First-principles data

AM05 run on monoclinic Ti2CuAl (#11) finished: DOS within ~0.2 eV of E_F = 0.755 states/eV per atom
r²SCAN run on HfZrTaS6, sheet finished: unit cell dimension a = 3.556 Å, b lattice parameter = 18.55 Å, average distance from each atom to its closest neighbor = 2.500 Å, thickness between the outermost atoms = 2.969 Å, smallest first-neighbour distance of zirconium = 2.550 Å, longest Zr–X distance (X = first-shell neighbor) = 2.580 Å
r²SCAN run on monoclinic AuSi4Sb2 (#12), (001) biaxial strain, ε = -1% finished: unit cell dimension a = 13.70 Å, b lattice parameter = 3.763 Å, c = 6.341 Å, D_calc = 6.118 g/cm3, average distance from each atom to its closest neighbor = 2.494 Å, smallest first-neighbour distance of antimony = 2.601 Å
r2SCAN+rVV10 run on monoclinic Mo3VSe4Te4 (#6), uniaxially strained by -4.5% along [010] finished: V/N = 22.8 Å³/atom
r²SCAN run on monoclinic BaGeAs2O8 (#12) finished: B_0 = 69 GPa
r²SCAN run on trigonal PdRu6Sn4 (#156) (remark: doubtful: it includes the strain energy of another functional's geometry) finished: enthalpy of formation = 0.09 eV/atom
LDA run on orthorhombic C2N2Te3 (#62) (remark: doubtful) finished: reciprocal of the direction-averaged inverse hole effective mass = 0.769 m_0
OFR2 run on NiAs-type zirconium monotelluride (#194) finished: V/N = 23.5 Å³/atom; vs experiment: volume = 22.75 Å³/atom (diffraction)